Computed values

When unstrained NbB2 (AlB2 type, P6/mmm) is measured, the band gap is 0 eV (a metal, no gap). AlB2-type niobium diboride (P6/mmm, hexagonal) ((101̄0) in-plane biaxial strain of +0.8%) was studied in PBEsol, where its calculated E_gap equals 0.00 eV. Lu3ScC2Cl4 (Pm) was studied in r²SCAN+D3(BJ), where its D_calc equals 6.255 g cm⁻³, its avg. NN distance rNN equals 2.495 angstrom, its lattice parameter along the a axis equals 6.132 angstrom, its unit cell dimension b equals 3.542 angstrom, its c-axis lattice parameter equals 9.220 angstrom and its conventional unit cell angle β equals 102.8 degrees. In the lab, LaOBr (P4/nmm) at ambient pressure shows a volume of 21.07 Å³/atom (diffraction). lanthanum oxide bromide (P4/nmm, tetragonal) (at a pressure of 1 GPa) was studied in r2SCAN, where its V/N equals 21.3 Å³ per atom. PbSi₇C₈ (P4̄m2, tetragonal) was studied in PBEsol (remark: doubtful), where its low-frequency dielectric constant equals 11.9.